Computed values

As measured, CsCdBr3 (P63mc) has a volume of 34.87 Å³/atom (293 K, diffraction). LDA gives CsNiCl3-type cesium cadmium tribromide a volume of 31.8 Å³ per atom.

PBEsol predicts that rock-salt strontium monotelluride (space group Fm-3m) (pressurized to 2 GPa) has a volume of 34.2 Å³ per atom.

In experiments on SrO (Fm-3m), the volume is 14.99 Å³/atom (diffraction). SCAN predicts that rock-salt strontium monoxide has a volume of 17.2 Å³ per atom.

In experiments on unstrained NaRhO2 (R-3m), the volume is 10.75 Å³/atom (diffraction). PBE predicts that O3-NaRhO2 (biaxially strained by +3% in the (0001) plane) has a volume of 11.5 Å³ per atom.

Measurements on Hf (P63/mmc) at ambient pressure find a volume of 22.38 Å³/atom (diffraction). PBE gives hcp Hf (space group P63/mmc) (at 3 GPa) a volume of 22.0 Å³ per atom.

Experimentally, Nb3In (Pm-3n) has a volume of 18.64 Å³/atom (diffraction). PBEsol gives A15 Nb3In a volume of 18.2 Å³ per atom.

PBEsol predicts that CaCd (space group R-3m) (remark: doubtful) has a volume of 26.8 Å³ per atom.

PBEsol+D3 gives half-Heusler LiZnAs (space group F-43m) (at 16 GPa) a volume of 14.0 Å³ per atom.

As measured, unstrained SiC (F-43m) has a volume of 10.35 Å³/atom (diffraction). PBEsol gives beta-carborundum (biaxially strained by +1.5% in the (110) plane) a volume of 10.6 Å³ per atom.

MACE-MPA-0 (machine-learned potential) gives NiCuSn (space group I4mm) a volume of 14.8 Å³ per atom.

Experimentally, ZnTe (F-43m) at ambient pressure has a volume of 28.22 Å³/atom (diffraction). bond-order (force field) predicts that sphalerite zinc telluride (pressurized to 0.5 GPa) has a volume of 27.2 Å³ per atom.

PET-OMAD-S (machine-learned potential) gives YPtP (space group F-43m) a volume of 20.1 Å³ per atom.

In experiments on Ti (P63/mmc), the volume is 17.66 Å³/atom (diffraction). PET-OMat-S (machine-learned potential) gives α-titanium a volume of 17.3 Å³ per atom.

PET-OMAD-S (machine-learned potential) predicts that Ta2AlB6 (space group R-3m) has a volume of 8.9 Å³ per atom.

Experiment gives PtIn2 (Fm-3m) a volume of 21.37 Å³/atom (diffraction). PBE predicts that PtIn2 (space group Fm-3m) has a volume of 23.0 Å³ per atom.

In the lab, Pt3Zn (Pm-3m) shows a volume of 14.75 Å³/atom (diffraction). PBE predicts that L12 Pt3Zn (space group Pm-3m) has a volume of 15.2 Å³ per atom.

Measurements on Ge (Fd-3m) find a volume of 22.63 Å³/atom (diffraction). GFN1-xTB (tight binding) predicts that 4H-Ge (space group P63/mmc) (started as P63/mmc) has a volume of 24.4 Å³ per atom.

SevenNet-l3i5 (machine-learned potential) predicts that Ti2VCN2 (space group I4mm) has a volume of 9.5 Å³ per atom.

In the lab, La (Fm-3m) shows a volume of 37.13 Å³/atom (diffraction). r2SCAN gives fcc lanthanum metal a volume of 36.7 Å³ per atom.

In experiments on Nb (Im-3m), the volume is 18.56 Å³/atom (diffraction). PBE predicts that bcc columbium has a volume of 18.2 Å³ per atom.

MACE-MPA-0 (machine-learned potential) predicts that gamma-titanium monoaluminide (space group P4/mmm) (pressurized to 10 GPa) has a volume of 15.1 Å³ per atom.

r2SCAN predicts that NaZnP (space group F-43m) has a volume of 18.7 Å³ per atom.

Measurements on unstrained VB2 (P6/mmm) find a volume of 7.93 Å³/atom (295 K, diffraction). AM05 gives AlB2-type VB2 (space group P6/mmm) (+1.5% uniaxial strain along [11-20]) a volume of 7.7 Å³ per atom.

LDA predicts that In2Ni (space group I4/mcm) has a volume of 17.5 Å³ per atom.

In the lab, PbS (Fm-3m) shows a volume of 25.86 Å³/atom (120 K, diffraction). LDA predicts that lead monosulfide (PbS) (space group P6_3/mmc) has a volume of 25.4 Å³ per atom.

Experimentally, Li2O (Fm-3m) has a volume of 8.22 Å³/atom (diffraction). LDA gives antifluorite dilithium oxide a volume of 7.6 Å³ per atom.

In the lab, RuGa (Pm-3m) at ambient pressure shows a volume of 13.64 Å³/atom (diffraction). r2SCAN gives B2 RuGa (space group Pm-3m) (at 6 GPa) a volume of 13.1 Å³ per atom.

PET-OMAD-S (machine-learned potential) predicts that CuIr3 (space group Pm-3m) has a volume of 13.6 Å³ per atom.

In experiments on unstrained ZrC (Fm-3m), the volume is 12.98 Å³/atom (298 K, diffraction). LDA gives rock-salt zirconium(IV) carbide (space group Fm-3m) (biaxially strained by +3% in the (001) plane) a volume of 13.0 Å³ per atom.

AM05 predicts that magnesium germanium nitride (MgGeN2) (space group P3m1) (biaxially strained by +1.5% in the (0001) plane) has a volume of 12.6 Å³ per atom.

When unstrained ZnS (F-43m) is measured, the volume is 19.78 Å³/atom (diffraction). PET-OMAD-S (machine-learned potential) gives cubic zinc monosulfide (biaxially strained by +2% in the (001) plane) a volume of 19.5 Å³ per atom.

PBEsol predicts that GaScIn2N4 (space group R-3m) has a volume of 11.5 Å³ per atom.